Calculations on orthorhombic Co$_{2}$RhNi$_{3}$Mg$_{6}$ (Immm) (+1% (001) biaxial strain) with DFT (PBEsol) yield an electronic density of states near the Fermi level (within about 0.4 eV) of 0.939 states/eV per atom, an energy relative to the unstrained structure of 1.833 meV per atom and a mean in-plane stress (negative in compression) of 2.079 GPa.

With DFT (PBEsol), we obtain for monoclinic Sc$_{2}$O$_{3}$ (C2/m) (remark: without LO-TO splitting) a top zone-centre optical mode of 665 1/cm. Measurements on Sc2O3 (Ia-3) find a highest zone-centre phonon of 669 cm⁻¹ (powder, Raman).

With PET-OMat-S (machine-learned potential), we obtain for NiSn (P63/mmc) an atomic volume of 17.4 Å³/atom. As measured, it has a volume of 18.18 Å³/atom (diffraction).

With DFT (PBEsol), we obtain for trigonal In$_{2}$AlP$_{2}$As (P3m1) (-4.5% (0001) biaxial strain) an atomic volume of 23.0 Å³/atom.

With HSE06+BSE, we obtain for trigonal Sr$_{2}$SeH$_{2}$ (P-3m1) a refractive index at λ = 589 nm from the Bethe–Salpeter equation of 2.351.

With PET-MAD-S 1.6+D3(BJ) (machine-learned potential), we obtain for AlBiO4 (Cmmm) an atomic volume of 11.1 Å³/atom.

Calculations on tetragonal GeSnS$_{4}$ (I-4) with r2SCAN meta-GGA yield a density ρ of 3.352 g/cc, a mean NN distance of 2.253 Å, an a of 5.799 Å, a length of lattice vector c of 9.417 Å and a mean bond length between the Sn site and its 4 nearest neighbours of 2.417 Å.

Calculations on rhombohedral Ba$_{3}$Mg$_{3}$Sb$_{2}$AsH$_{3}$ (R3) with r2SCAN meta-GGA yield a conduction-band effective mass of 0.37 m0.